First-principles data

Formula, Space group, System, observed, Method, Remark, Result
HfTa2C3, P21/m, -, -, PBEsol, -, volume per atom 11.3 Å^3/atom
C₂NbV, No. 187, -, -, PBE, -, magnetic moment 0.16 μ_B/atom
CoNi₃Si₄, No. 146, "(0001) biaxial strain, ε = -1.5%", -, MACE-MPA-0 (machine-learned potential), -, volume per atom 10.9 Å^3/atom
AgCl₆Li₅, No. 164, -3% strain applied along the [11̄00] axis, -, HSE06@PBE, -, "theoretical direct gap E_g,dir 5.019 eV"
Al₂Cl₂Cu₂PSb, No. 5, "(100) biaxial strain, ε = -1.6%", -, PBE, -, first-shell Cu bond distance (max.) 2.176 Å; (100) out-of-plane strain 1.689 %
Ba₂O₆RuTa, No. 123, -, -, HSEsol, -, magnetic moment 0.11 μ_B/atom
ordered Mo₀.₂₅W₀.₇₅, No. 225, -, -, LAK, -, volume per atom 16.2 Å^3/atom
LuIn3, Pm-3m, -, -, PBE, -, "near-Fermi-level density of states (DOS, window half-width ≈ 0.2 eV) 0.430 states/eV per atom"
Ti2CO2, I4/mmm, at 6 GPa, -, PBE+D3(BJ), -, volume per atom 11.4 Å^3/atom
WMoN2, P-6m2, -2% biaxial strain in the (0001) plane, -, PET-MAD-S 1.6 (machine-learned potential), -, E_strained − E_unstrained 14.28 meV atom⁻¹; avg. in-plane stress (+ = tension) -12.20 GPa
PdS, No. 186, -, -, PBE, -, polycrystalline longitudinal sound velocity 3.939 km s⁻¹; polycrystalline shear wave velocity 1.105 km s⁻¹; elastic Debye temperature θ_D 139.3 K
Pd2RuNiGe2, P-6m2, at 7.5 GPa, -, PBEsol, -, "near-Fermi-level density of states (DOS, window half-width ≈ 0.2 eV) 0.527 states/eV per atom"
Se, No. 152, "+3% (0001) biaxial strain, out-of-plane dimension fixed", "unstrained Se (hexagonal, P3121): band gap 1.74 eV (300 K, direct)", PBEsol+D3(BJ), -, theoretical band gap E_g 0.27 eV
CsLiSO, P3m1, -, -, PBE+D3, -, volume per atom 26.2 Å^3/atom
Ag₅NiSn₂, No. 25, -, -, PET-OMat-S (machine-learned potential), without LO-TO splitting, highest phonon wavenumber at q = 0 (without LO–TO splitting) 156 cm-1
wurtzite AsGa, No. 186, at p = 2 GPa, -, PBE, -, volume change -2.940 %
ordered In₀.₂₅Ga₀.₇₅Te, No. 156, -, -, r2SCAN+D3(BJ), -, "theoretical direct gap E_g,dir 0.847 eV"
MoN₂Ti, No. 187, +0.5% strain applied along the [0001] axis, -, PBE, -, average strain perpendicular to the loading direction -0.136 %
Sn5Ge3Si4, P3m1, -3% uniaxial strain along [1-100], -, PBEsol, doubtful, E_strained − E_unstrained 5.318 meV atom⁻¹
TaTiRu3Co3, P4mm, -2% biaxial strain in the (001) plane, -, r2SCAN, -, unit-cell edge length a 3.650 Å; c 7.634 Å; ρ 11.58 g/cm3; average nearest-neighbor distance 2.558 Å; minimum first-shell distance around Co 2.534 Å; first-shell Co bond distance (max.) 2.677 Å
Hf₃N₂, No. 160, "(0001) biaxial strain, ε = -0.75%", -, PBE, -, unit-cell edge length a 3.165 Å; c 23.94 Å; ρ 13.52 g/cm3; average nearest-neighbor distance 2.251 Å; minimum first-shell distance around Hf 2.235 Å; first-shell Hf bond distance (max.) 2.305 Å
wurtzite AlP, -, -, -, rev-vdW-DF2, -, hole conductivity effective mass (directional harmonic mean) 0.432 m₀; isotropic shear modulus μ (Hill approximation) 46.66 GPa; VRH Young's modulus 118.0 GPa; c11 152.2 GPa; c12 56.35 GPa
FeAsS, P21/c, -, -, PBEsol, -, minimum first-shell distance around As 2.352 Å; first-shell As bond distance (max.) 2.388 Å
HfCoNi2Si4, Pm, -, -, SevenNet-l3i5 (machine-learned potential), -, heat of formation -0.50 eV atom⁻¹
δ′-NTi₂, -, "(100) biaxial strain, ε = -0.5%", -, r2SCAN, -, "near-Fermi-level density of states (DOS, window half-width ≈ 0.2 eV) 0.420 states/eV per atom"
hexagonal GaN, -, -0.5% strain applied along the [0001] axis, "unstrained GaN (P63mc): highest zone-centre phonon 692 cm⁻¹ (300 K, inelastic x-ray scattering)", PBEsol, without LO-TO splitting, highest phonon wavenumber at q = 0 (without LO–TO splitting) 685 cm-1
LiNiAl2, Fm-3m, -, -, LDA, without LO-TO splitting, highest phonon wavenumber at q = 0 (without LO–TO splitting) 495 cm-1
InGa5As3P3, P3m1, -, -, WC, doubtful: the gap is so narrow that the bands may be inverted, electron effective mass 0.08 m₀
SiSmZn, No. 129, -3% strain applied along the [100] axis, -, PBE, -, volume per atom 20.7 Å^3/atom
CoFe, No. 38, -, "CoFe (phase not stated): density 8.3 g/cm³ (Permendur, nominal 50% Co)", PBE, -, unit-cell edge length a 2.830 Å; b lattice parameter 4.017 Å; c 12.05 Å; ρ 8.350 g/cm3; average nearest-neighbor distance 2.436 Å; minimum first-shell distance around Fe 2.428 Å
AgBiO₇Ta₂, No. 123, -, -, PBEsol, -, ρ 8.271 g/cm3; average nearest-neighbor distance 2.097 Å; unit-cell edge length a 3.802 Å; c 10.98 Å; average Bi-site bond length (12 nearest neighbors) 2.674 Å
1T-VS2, P-3m1, on the lattice of TiS2, "unstrained VS2 (P-3m1): highest zone-centre phonon 390 cm⁻¹ (powder, 5 K, far-infrared absorption in a CsI pellet)", rev-vdW-DF2, without LO-TO splitting, highest phonon wavenumber at q = 0 (without LO–TO splitting) 340 cm-1